## IrPdNiSi6 [Imm2]
DFT (r2SCAN) results
density of electronic states g(E) within roughly 0.2 eV on either side of the Fermi level: 0.163 states/eV per atom

## InAgNi2 [P-6m2, #187], +3% biaxial strain parallel to (0001)
DFT (PBEsol) results
a: 5.154 Å
c-axis lattice parameter: 8.557 Å
ρ_calc: 8.607 g/cc
⟨dNN⟩: 2.592 Å
shortest In–X distance (X in the first shell): 2.591 Å
longest center-to-vertex distance in the In coordination polyhedron: 3.342 Å

## AlCuPt [Imma, #74]
PET-OMat-S (machine-learned potential) results
remark: without LO-TO splitting
ω_max(Γ): 381 cm⁻¹

## TiCdO2Cl2 [Pmm2, #25]
PBE+D3(BJ) results
remark: without LO-TO splitting
ω_max(Γ): 517 cm⁻¹

## cubic HfPbO3 [Pm-3m, #221]
DFT (LDA) results
effective mass of electrons: 0.27 m₀

## AlN [P6_3/mmc, #194], 1.5 GPa
rev-vdW-DF2 results
effective mass of electrons: 0.27 m₀

## AlY2N3 [P-3m1, #164], 10 GPa
DFT (r2SCAN) results
elastic stiffness constant C33: 445.1 GPa
elastic stiffness constant C44: 136.4 GPa

## Co2AgCu [R3m], -1% biaxial strain in the (0001) plane
DFT (PBEsol) results
magnetization M: 0.81 μB per atom

## NiMoGe4 [R-3m, #166]
DFT (PBEsol) results
density of electronic states g(E) within roughly 0.2 eV on either side of the Fermi level: 0.445 states/eV per atom

## RuTi [Pm-3m, #221], keeping the HfRu lattice
optB88-vdW results
bulk modulus B0: 103 GPa

## RuTiLa2O6 [P4/mmm, #123], 8 GPa
DFT (PBEsol) results
calculated VBM–CBM gap: 0.00 eV

## SnRuSr2O6 [P4/mmm, #123]
DFT (PBEsol) results
remark: doubtful
E_form: -2.03 eV atom⁻¹

## LaOBiS2 [P4/nmm, #129]
vdW-DF-cx results
orientationally averaged effective hole mass (harmonic average): 1.450 m₀

## Cd3Cs2P2Se [P6/mmm, #191]
PET-OMat-S+D3(BJ) (machine-learned potential) results
E_form: 0.16 eV atom⁻¹

## beta-InSe
PBE+D3(BJ) results
bulk modulus B0: 26 GPa
experimental value: InSe (3-layer polytype, R3m): bulk modulus = 35 GPa (ultrasonic measurement)

## BaNaAgSnSe4 [C2], at 2 GPa
r2SCAN+D3(BJ) results
atomic volume: 27.1 A^3/atom